{"compound": "Sc5CoAg4", "space_group": "P4/mmm", "system": "(110) surface, film thickness 9.2 Å", "method": "r²SCAN", "work function [eV]": 3.6}
{"compound": "TiMoN", "space_group": "P4/nmm", "system": "neutral N vacancy, 24-atom simulation cell, with respect to the elemental phases", "method": "SCAN+rVV10", "remark": "doubtful: it includes the strain energy of another functional's geometry", "formation energy [eV]": 3.2}
{"compound": "AgCNS", "space_group": "Pnnm", "system": "Se substituting for S, 6.25% Se", "experiment": "AgCNS (C2/c): band gap = 3.4 eV (powder, nanostructure, diffuse reflectance)", "method": "GGA-PBEsol", "calculated widest gap near the Fermi level [eV]": 2.108, "calculated gap between filled and empty levels [eV]": 2.108}
{"compound": "CaLaSe2", "space_group": "P4/mmm", "method": "rSCAN", "formation energy [eV/atom]": -2.2}
{"compound": "La2AuAl6Ge4", "space_group": "R-3m", "system": "(10-11) surface, film thickness 3.7 Å", "method": "GGA-PBEsol", "work function [eV]": 4.1}
{"compound": "CaSn4Se6", "system": "thin film exposing the (100) face, about 9 Å thick, orientation given in the ordered crystal's axes, with tellurium in place of the outermost selenium", "method": "GGA-PBEsol", "density of states within about 0.2 eV of the Fermi level [states/eV per atom]": 0.367}
{"compound": "Ge4SSe3", "space_group": "P21", "system": "Ag substituting for Ge (site 4 of 4), 1 in 16", "method": "HSE06", "remark": "doubtful: it includes the strain energy of another functional's geometry", "substitution energy [eV]": 0.9}
{"compound": "TiV2C2", "space_group": "R-3m", "method": "MACE-MPA-0 (machine-learned potential)", "formation energy [eV/atom]": -0.7}
{"compound": "BeHg3Zn2Te6", "space_group": "Cm", "system": "substitutional Cl impurity at the Te site (next to 1 Hg and 3 Zn), 1 out of 18", "method": "HSE06", "remark": "doubtful", "substitution energy [eV]": 0.6}
{"compound": "La5In3", "space_group": "C2/c", "system": "neutral In vacancy (next to 2 In and 8 La), supercell of 32 atoms", "method": "r²SCAN", "density of states within about 0.4 eV of the Fermi level [states/eV per atom]": 1.075}
{"compound": "CaCoNiGe2", "space_group": "I-4m2", "system": "(100) surface, 7.9 Å film", "method": "optB88-vdW", "remark": "doubtful: it includes the strain energy of another functional's geometry", "surface energy [J/m2]": 1.5}
{"compound": "Fe5Pt4Pd", "space_group": "P2/m", "system": "Cr substituting for Fe (next to 4 Fe, 2 Pd and 6 Pt), 1 in 20", "method": "PET-OMat-S (machine-learned potential)", "substitution energy [eV]": 0.1}
{"compound": "RuIr3Si2", "space_group": "Pmc21", "system": "Ni substituting for Si (10-fold site), 25% Ni", "method": "mBEEF", "density of states within about 0.4 eV of the Fermi level [states/eV per atom]": 0.735}
{"compound": "RhPt8Pd2", "space_group": "C2/m", "method": "MVS", "density of states within about 0.4 eV of the Fermi level [states/eV per atom]": 1.480}
{"compound": "HfZrAsP", "space_group": "P-3m1", "system": "(11-20) surface, film thickness 9.2 Å", "method": "vdW-DF3-opt2", "work function [eV]": 4.2}
{"compound": "CaPtAs", "space_group": "P-6m2", "system": "(11-20) surface, film thickness 4.2 Å", "method": "GGA-PBEsol", "density of states within about 0.2 eV of the Fermi level [states/eV per atom]": 0.503}